Calculated properties

With mBEEF, we obtain for tetragonal LaSeF a ΔH_f of -3.2 eV atom⁻¹. With PBEsol, we obtain for Cs2AgAuTe2 (No. 38) a mean atomic volume of 36 A^3/atom. Calculations on VFe (No. 11) with PBEsol (remark: not the ground state; doubtful: the cells may differ in a second way, such as a distortion that only some of them made, so their differences needn't come from the stated change; without LO-TO splitting) yield a maximum zone-center phonon frequency (no LO-TO splitting) of 323 1/cm. Calculations on K3TaSeTe3 (No. 160) (uniaxially strained by +2.4% along [1-100], zero transverse strain) with PBEsol (remark: without LO-TO splitting) yield a maximum zone-center phonon frequency (no LO-TO splitting) of 279 1/cm. With HISS, we obtain for MoCrB2 (Amm2) a calculated energy gap of 0.0 eV. With PET-MAD-S 1.6 (machine-learned potential), we obtain for Ti6HfSiC4 (No. 187) a second-order elastic constant C44 of 82.28 GPa, a ν_H of 0.250, a longitudinal sound speed in the polycrystalline material of 6.981 km s⁻¹, a polycrystalline shear wave velocity of 4.033 km s⁻¹ and a Debye temperature Θ_D from the average sound velocity of 567.5 K. With BLYP, we obtain for Hf3VN4 (No. 47) a mean density of states in a window of roughly ±0.2 eV centred on E_F of 0.524 states/eV per atom and a maximum local spin moment of 0.000 μB. Calculations on SrMgCu2 (No. 160) (lattice parameters set to SrMgZn2 values) with r²SCAN yield an electron-phonon resistivity at 300 K of 14 μΩ·cm. With HSE06, we obtain for Hf2RuTiO8 (No. 65) a maximum local spin moment of 1.604 μB. Calculations on FePdPt2 (P4/mmm) (+1.5% uniaxial strain along [110], other dimensions held) with PET-OMat-S (machine-learned potential) yield an E_strain of 3.134 meV per atom and a tension-positive uniaxial stress of 4.405 GPa. Calculations on Sc2NiSb (Amm2) (on the lattice of Sc2NiAs) with PBEsol yield a lowest optical-branch frequency at the BZ center (negative for an imaginary mode) of 109.5 1/cm. With LDA, we obtain for InNbO4 (No. 63) a mean atomic volume of 14 A^3/atom. In the lab, InNbO4 (P2/c) shows a volume of 11.96 Å³/atom (diffraction). Calculations on Sr6Se3TeS2 (C2/m) with r²SCAN yield a ΔH_f of -2.3 eV atom⁻¹. Calculations on Y3Co2Ga (No. 123) ((001) biaxial strain, ε_∥ = -2.25%, ε_⊥ = 0) with r²SCAN (remark: doubtful) yield a magnetic moment per atom of 0.2 Bohr magnetons per atom. With CAM-B3LYP, we obtain for ZnSnP2 (No. 115) a calculated direct gap E_g,dir of 3.841 eV. In the lab, ZnSnP2 (I-42d) shows a band gap of 1.45 eV (298 K). Calculations on Hg2Zn3S2Te3 (Imm2) (+1% uniaxial strain along [100]) with PET-MAD-S 1.6 (machine-learned potential) (remark: without LO-TO splitting) yield a maximum zone-center phonon frequency (no LO-TO splitting) of 270 1/cm. Calculations on Na3Sr3Zn3BiAs2 (Imm2) with r²SCAN+D4 (remark: doubtful) yield a hole effective mass m_h* harmonically averaged over directions of 0.226 m_0. Calculations on MgCdSi2P4 (I-4) with PBEsol yield a second-order elastic constant C13 of 65.79 GPa, a second-order elastic constant C33 of 95.70 GPa, a second-order elastic constant C44 of 50.74 GPa, a ν_H of 0.302, a longitudinal sound speed in the polycrystalline material of 6.359 km s⁻¹ and a polycrystalline shear wave velocity of 3.386 km s⁻¹. Calculations on Pt10CuNi (No. 44) with EAM (force field) yield a bulk modulus of 250 GPa. With HSE06, we obtain for Ta5Pb (Cmmm) a lowest optical-branch frequency at the BZ center (negative for an imaginary mode) of 65.39 1/cm. Calculations on Ba2AuCu (Amm2) (on the lattice of Ca2AuCu) with HSEsol+SOC yield a calculated energy gap of 0.0 eV. Calculations on ScTaAg (No. 129) with PBEsol yield a second-order elastic constant C33 of 166.2 GPa, a second-order elastic constant C44 of 57.23 GPa, a polarization-averaged intraband plasma energy of 3.715 eV, a free-carrier plasma energy in the ab plane of 3.864 eV, a c-axis Drude plasma frequency of 3.398 eV and an orientation-averaged ρλ product of 15.04 10⁻¹⁶ Ω m². Calculations on LuWO4 (No. 13) with BEEF-vdW yield a mean density of states in a window of roughly ±0.4 eV centred on E_F of 0.471 states/eV per atom. Calculations on Y3NiAg2 (No. 123) with r²SCAN yield a calculated energy gap of 0.0 eV. Calculations on Ba2TiTaO6 (No. 123) with PBEsol yield a ΔH_f of -3.1 eV atom⁻¹. Calculations on Ca2WO5 (C2) with HISS yield a calculated energy gap of 5.8 eV. With PET-OMat-S (machine-learned potential), we obtain for Ta4Co3 (No. 191) a lowest optical-branch frequency at the BZ center (negative for an imaginary mode) of 75.34 1/cm. With HSE06+D3(BJ), we obtain for ReVS3Se (P3m1) a calculated energy gap of 0.0 eV. With PBEsol, we obtain for W2Ru3PtNi2 (No. 69) a mean density of states in a window of roughly ±0.4 eV centred on E_F of 0.788 states/eV per atom, an arithmetic mean of the Voigt and Reuss shear moduli of 150.5 GPa, a Young's modulus (Voigt–Reuss–Hill average) of 389.2 GPa, a maximum zone-centre phonon frequency ω_max of the modelled cell of 241.7 1/cm, an enthalpy of mixing ΔH_mix from the P4/mmm end members WRu2Ni and WPt2Ni of -27.54 meV per atom and a ν_H of 0.293. With rev-vdW-DF2, we obtain for BaPdCuGa (No. 160) (remark: without LO-TO splitting) a maximum zone-center phonon frequency (no LO-TO splitting) of 211 1/cm. Calculations on CdHg2Zn3Te6 (No. 156) with r²SCAN yield an effective mass of electrons of 0.05 m_0. Calculations on MgHfAu2 (No. 225) with optB88-vdW yield a mean atomic volume of 19 A^3/atom.